HfTiO4 in P21, +1% uniaxial strain along [100]
functional: PBEsol
theoretical VBM–CBM gap: 2.47 eV
experiment: HfTiO4 (orthorhombic, Pbcn): optical gap = 3.42 eV (film, annealed, indirect allowed transition, XPS Hf:Ti 0.38:0.62, optical absorption)

Mg₃B₂MnO₈ in No. 26
functional: r²SCAN
maximum spin magnetic moment on a single atom: 2.980 Bohr magnetons

CsMn₂P₂ in No. 139
functional: PBEsol
electronic density of states near the Fermi level (within about 0.2 eV): 0.669 states/eV per atom
spin polarisation near the Fermi level: -64.38 %
maximum spin magnetic moment on a single atom: 1.752 Bohr magnetons
experiment: ordered moment = 2.94 μB (for Mn, at 3.5 K, by neutron diffraction, on a powder)

BST 50/50 in No. 225
functional: SCAN
theoretical VBM–CBM gap: 2.10 eV
experiment: BaSrTi2O6 (alloy, Pm-3m): band gap = 3.46 eV (film, optical absorption edge)

V₃Ir in No. 223, on the lattice of Ti3Ir
functional: PBE
lowest optical phonon frequency at Γ (imaginary shown as negative): 108.1 1/cm

L10 FeNi in No. 123
functional: MS2
theoretical VBM–CBM gap: 0.00 eV

manganese(II) selenide in No. 166, -1% biaxial strain in the (0001) plane
functional: WC
maximum spin magnetic moment on a single atom: 4.167 Bohr magnetons

Ga₂SeTe₂, nanosheet, on the lattice of Sc2SeTe2
functional: PBE
remark: without LO-TO splitting
maximum zone-center phonon frequency (no LO-TO splitting): 150 1/cm

InGaO₃ in No. 8, +3% uniaxial strain along [001]
functional: PBE0@PBE
theoretical minimum vertical band gap: 3.463 eV
experiment: unstrained InGaO3 (β-Ga2O3 type, C2/m): band gap = 3.3 eV (approximate)

SiGe in No. 156, +2.4% uniaxial strain along [11-20]
functional: LDA
mean atomic volume: 20.9 Å3/atom

YSc₂In₂N₅ in No. 160, +1.6% biaxial strain in the (0001) plane
functional: LDA
mean atomic volume: 12.3 Å3/atom

Ru₄SbP in No. 99
functional: PBEsol
mean atomic volume: 15.0 Å3/atom

Tl₂LiSbI₆ in No. 225
functional: PBE
theoretical minimum vertical band gap: 2.153 eV

ZrSn₂SSe₅ in No. 156
functional: PBE+D3(BJ)
harmonic mean of the directional hole effective masses: 0.545 m_e

PdAuSn₈ in No. 21, +1.5% biaxial strain in the (001) plane
functional: PBEsol
average of the two in-plane principal stresses (tension taken as positive): 1.232 GPa

In₂Al₂S₃Se in No. 6, +0.75% biaxial strain in the (010) plane
functional: HSE06@PBE
theoretical VBM–CBM gap: 2.13 eV

PbSiGe₂ in No. 156
functional: PBE
mean atomic volume: 27.2 Å3/atom

hafnium monocarbide in No. 186
functional: PBE0@PBE
theoretical minimum vertical band gap: 1.902 eV

HfMoN₂ in No. 44, -1.5% uniaxial strain along [100]
functional: PBE
electronic density of states near the Fermi level (within about 0.2 eV): 0.363 states/eV per atom
E_strained − E_unstrained: 3.305 meV per atom
uniaxial stress (+ tensile, − compressive): -6.075 GPa

CaCd2As2 in P-3m1
functional: PET-OMat-S (machine-learned potential)
mean atomic volume: 24.8 Å3/atom
experiment: volume = 23.99 Å³/atom (diffraction)

tungstic oxide in No. 221
functional: PBE
arithmetic mean of the Voigt and Reuss shear moduli: 125.9 GPa
VRH Young's modulus: 319.8 GPa
second-order elastic constant C11: 609.0 GPa
second-order elastic constant C12: 43.80 GPa
second-order elastic constant C44: 68.14 GPa

YScInN₃ in No. 156, +3% biaxial strain in the (0001) plane
functional: PBE
εzz (z normal to the (0001) plane): -1.551 %

SnMoS₄ in No. 74
functional: r2SCAN+rVV10
electronic density of states near the Fermi level (within about 0.4 eV): 0.468 states/eV per atom

Ti₃Cu₂Al₂ in No. 107
functional: r²SCAN
electronic density of states near the Fermi level (within about 0.2 eV): 0.635 states/eV per atom